Crystal  Symmetry  Case  Theory  Result  observed
InAl3P4  Pmm2  -  DFT-r2SCAN  theoretical minimum direct band gap 1.842 eV  -
Cd2ZnTe3  P3m1  +1% biaxial strain in the (0001) plane, other dimensions held  DFT-HSE06  theoretical minimum direct band gap 1.499 eV; elastic strain energy 1.940 meV per atom; average in-plane stress (tensile positive) 0.916 GPa  -
half-Heusler LiMgP  F-43m  -  DFT-HSE06  theoretical minimum direct band gap 3.330 eV  -
Rb2CdF4  I4/mmm  +1.6% biaxial strain in the (001) plane, other dimensions held  DFT-PBEsol  theoretical minimum direct band gap 4.713 eV  -
Al2SiSe  I-42d  on the lattice of Al2SiTe  DD-RSH-CAM  theoretical minimum direct band gap 1.830 eV  -
CsKSe  P4/nmm  on the lattice of CsKS  DSH  theoretical minimum direct band gap 4.275 eV  -
ScAs3Se4Te2  Cm  on the lattice of ScSb3Se4Te2  rVV10  theoretical minimum direct band gap 0.388 eV  -
wurtzite CdS  -  -  DFT-HSE06  theoretical minimum direct band gap 1.983 eV  band gap 2.5 eV (wurtzite, bulk)
wurtzite BeO  P63mc  -  DFT-HSE06  theoretical minimum direct band gap 9.522 eV  band gap 10.6 eV (wurtzite)
InGaN2  I-42d  +0.5% biaxial strain in the (001) plane  DFT-r2SCAN  theoretical minimum direct band gap 0.725 eV  In0.5Ga0.5N (alloy, wurtzite, P63mc): band gap 1.75 eV (film, 295 K, optical absorption)
β-TaNO  -  -2% biaxial strain in the (001) plane  DD-r²SCANH  theoretical minimum direct band gap 3.375 eV  unstrained TaNO (P21/c): smallest direct gap 2.67 eV (powder, optical)
4H-ZnS  P63mc  -  DFT-HSE06  theoretical minimum direct band gap 3.325 eV  band gap 3.85 eV (4H)
TiSi3C4  P-4m2  at 8 GPa  DFT-HSE06  theoretical minimum direct band gap 2.224 eV  -
LuBiO4  C2/c  -  MS2  theoretical minimum direct band gap 1.098 eV  -
CsMgSbCl6  P312  -  DFT-HSE06  theoretical minimum direct band gap 4.428 eV  -
SiGe  P3m1  -  LAK  theoretical minimum direct band gap 1.282 eV  -
CdGa2Se4  P-42m  -  r²SCAN50  theoretical minimum direct band gap 4.491 eV  CdGa2Se4 (I-4): smallest direct gap 2.41 eV (direct, optical absorption)
Li3PSSe3  Cm  -  DFT-r2SCAN  theoretical minimum direct band gap 2.467 eV  -
K2CdZrO4  I-4  on the lattice of K2CdTiO4  DFT-HSE06  theoretical minimum direct band gap 4.888 eV  -
In5AlP5As  P3m1  -  DFT-PBEsol  theoretical minimum direct band gap 0.456 eV  -
BaTa2O6  P4/mmm  -  DFT-PBEsol  theoretical minimum direct band gap 2.510 eV  BaTa2O6 (tetragonal, P4/mbm): band gap 3.8 eV
Si2CN4  Aea2  -  GLLB-SC  theoretical minimum direct band gap 7.234 eV  -
LaTaO4  P2/c  -  SOGGA  theoretical minimum direct band gap 4.137 eV  -
γ-InSe  R3m  at 6 GPa  revM06  theoretical minimum direct band gap 2.834 eV  InSe (rhombohedral, R3m) at ambient pressure: smallest direct gap 1.35 eV